First-principles data

Compound	Space group	Case	Functional	Remark	Volume per atom [Å³/atom]	lab value
hexagonal MoVS2Se2	P-6m2	-	rev-vdW-DF2	-	18.7	-
tetragonal Pt5SnSb	P4/mmm	-	SevenNet-l3i5 (machine-learned potential)	-	18.2	-
hexagonal Lu3NiGa2Al3	P-62m	-	r2SCAN meta-GGA	-	18.3	-
cubic NbCo2Ag	Fm-3m	-	DFT-LDA	-	12.9	-
SrCoNiP2	F222	I-4m2 order	DFT (PBEsol)	-	16.1	-
cubic Ba2TiTaO6	Fm-3m	at 1.5 GPa	WC	-	13.1	-
IrCo2Ni2	C2/m	-	r2SCAN meta-GGA	-	11.6	-
LaCo2P	Cmmm	no spin	DFT (PBEsol)	-	15.5	-
trigonal SrNiSO6	P312	-0.5% (0001) biaxial strain	DFT (PBEsol)	-	11.3	-
LaB4C4	P-6m2	-1.2% biaxial strain in the (0001) plane	r2SCAN meta-GGA	-	12.7	-
FeTiAs	P-62m	-	rSCAN	doubtful: it relaxed to a cell whose proportions differ from the given one's by over 8%	15.1	-
Ba3FeSn2O9	P-3m1	at 10 GPa	MS1	doubtful: the cell isn't fully relaxed	12.8	-
Mo2NiPt	Pmm2	at 2 GPa	r2SCAN meta-GGA	-	14.0	-
triclinic Ag2Sn3PbAs6	P1	-	MACE-MPA-0 (machine-learned potential)	-	29.0	-
MgGe2	P6/mmm	-	MS-B86bl	-	19.3	-
monoclinic RuO4	C2/c	uniaxially strained by -1.5% along [100]	rev-vdW-DF2	-	15.2	-
BaIn3	Pm-3m	-	DFT-LDA	-	28.4	-
monoclinic ZrW2NbC4	C2/m	-	BLYP	-	11.7	-
MoTiSiC3	P3m1	-	LAK	-	12.4	-
hexagonal Mo2In2C	P63/mmc	+2% (0001) biaxial strain	DFT (PBEsol)	-	16.8	-
hexagonal BaMgAu	P-62m	uniaxially strained by +3% along [11-20]	SevenNet-0 (machine-learned potential)	doubtful: it relaxed to a cell whose proportions differ from the given one's by over 8%	30.3	-
β-BBO (BaB2O4)	-	-	PET-OMat-S (machine-learned potential)	-	14.4	volume 13.85 Å³/atom (173 K, diffraction)
tetragonal ordered Sc0.8Ga0.2N	I-4m2	-	PET-OMAD-S+D3(BJ) (machine-learned potential)	-	13.3	-
monoclinic Fe7Si2O12	C2/c	-	r2SCAN meta-GGA	-	10.1	-
hexagonal HfTaSi	P-62m	-	optPBE-vdW	-	17.8	-
triclinic WMo2	P-1	at 10 GPa	EAM (force field)	-	15.3	-
triclinic Cd2Hg4Se3S3	P1	+2% (010) biaxial strain	HSE06 hybrid DFT	-	28.2	-
trigonal Fe2Ga2Te5	P-3m1	-	DFT-LDA	not the ground state; doubtful	24.1	-
NbW8	I4/mmm	-1.5% biaxial strain in the (001) plane	MACE-MPA-0 (machine-learned potential)	-	16.0	-
trigonal H8TiN2F6	P-3m1	at 1 GPa	r2SCAN+D3(BJ)	-	7.9	H8TiN2F6 (P-3m1) at ambient pressure: volume 8.39 Å³/atom (diffraction)
tetragonal TiV5W2	I4/mmm	-	r2SCAN meta-GGA	-	14.3	-
tetragonal TiMnS8	P422	-	DFT-LDA	-	16.2	-